Formula; Space group; observed; Functional; Result
FeB-type hafnium monosilicide; -; a = 6.889, b = 3.772, c = 5.223 Å (diffraction, on the paper's own axes); PBE0; "a-axis length 6.881 Å; lattice parameter b 3.772 Å; unit cell dimension c 5.226 Å"
D0a Ni3Nb; -; a = 4.25, b = 5.11, c = 4.54 Å (diffraction, on the paper's own axes); vdW-DF-cx; "a-axis length 4.206 Å; lattice parameter b 5.057 Å; unit cell dimension c 4.504 Å"
cryolite-type potassium hexafluoroyttrate; P21/c; a = 6.338, b = 6.543 Å (single crystal, single-crystal X-ray diffraction, on the paper's own axes); r2SCAN+D3; "a-axis length 6.259 Å; lattice parameter b 6.545 Å; unit cell dimension c 10.730 Å; angle β between lattice vectors a and c 124.13 °"
CdBiO2Cl; P21/m; a = 7.588, b = 4.14, c = 6.059 Å (293 K, powder X-ray diffraction, on the paper's own axes); revPBE+D3; "a-axis length 6.056 Å; lattice parameter b 4.190 Å; unit cell dimension c 7.610 Å; angle β between lattice vectors a and c 101.49 °"
full-Heusler SnTiCo2; -; a = 6.077 Å; PBEsol; a-axis length 6.006 Å
CuBaTeF; P4/nmm; a = 4.43, c = 9.371 Å (cell quoted from ICSD entry 245624); vdW-DF-cx; "a-axis length 4.396 Å; unit cell dimension c 9.215 Å"
1T-vanadium(IV) selenide; -; a = 3.36 Å (CdI2 type); vdW-DF-cx; "a-axis length 3.301 Å; unit cell dimension c 6.093 Å"
ferberite (ferrous tungstate); P2/c; a = 4.725, b = 5.696, c = 4.95 Å (neutron powder diffraction, on the paper's own axes); vdW-DF2; "a-axis length 4.771 Å; lattice parameter b 5.853 Å; unit cell dimension c 5.082 Å; angle β between lattice vectors a and c 89.24 °"
ilmenite cobalt titanium trioxide; -; a = 5.065, c = 13.92 Å (diffraction); PBEsol; "a-axis length 4.980 Å; unit cell dimension c 13.822 Å"
marcasite-type ruthenium diphosphide; -; a = 5.117, b = 5.891, c = 2.871 Å (diffraction, on the paper's own axes); vdW-DF3-opt2; "a-axis length 5.131 Å; lattice parameter b 5.907 Å; unit cell dimension c 2.889 Å"
Nb2Tl4S11; P-1; -; rVV10; "a-axis length 7.787 Å; lattice parameter b 8.929 Å; unit cell dimension c 13.467 Å; lattice angle α 72.67 °; angle β between lattice vectors a and c 88.79 °; angle between the a and b axes 86.43 °"
L21 AlHfNi2; -; a = 6.081 Å (Cu2MnAl type); rev-vdW-DF2; a-axis length 6.057 Å